LAK predicts that tetragonal dimanganese boride (remark: in its own antiferromagnetic order) has a magnetic moment of 0.00 μB/atom.

vdW-DF3-opt2 gives 3C-silicon carbide an isotropic shear modulus of 188 GPa, an isotropic Young's modulus of 438 GPa, an isotropic Poisson's ratio of 0.162, an elastic constant C11 of 387 GPa, an elastic constant C12 of 130 GPa and an elastic constant C13 of 130 GPa. Experimentally, it has a shear modulus of 186 GPa (β), a Young's modulus of 448 GPa (3C), a Poisson's ratio of 0.2 (chemical vapour deposited), a C11 of 395 GPa (3C, single crystal) and a C12 of 142 GPa (β, single crystal, 298 K).

PBE+U gives spinel trinickel tetrasulfide a volume of 16.8 Å³/atom. In experiments on it, the volume is 15.10 Å³/atom (diffraction).

SCAN gives alpha-samarium [#166] a lattice constant a of 3.625 Å and a lattice constant c of 26.060 Å. As measured, Sm (R-3m) has a = 3.626, c = 26.18 Å (rhombohedral).

HSE06 predicts that diamond cubic Si [Fd-3m] has a static dielectric constant of 11.2. Measurements on it find a static permittivity of 11.7 (cubic, 298 K).

OFR2 gives C15 ZrMo₂ [#227] a lattice constant a of 7.558 Å. As measured, it has a = 7.59 Å (C15 Laves, polycrystal).

PBEsol predicts that GdScO3 [Pnma] has a calculated least direct gap of 3.46 eV.

BEEF-vdW gives Hg2SO4 [P2/c] a lattice constant a of 6.345 Å, a lattice constant b of 4.749 Å, a lattice constant c of 8.865 Å and a cell angle β of 92.97 degrees. In experiments on it, a = 6.277, b = 4.429, c = 8.36 Å (single crystal, 295 K, single-crystal X-ray diffraction, on the paper's own axes).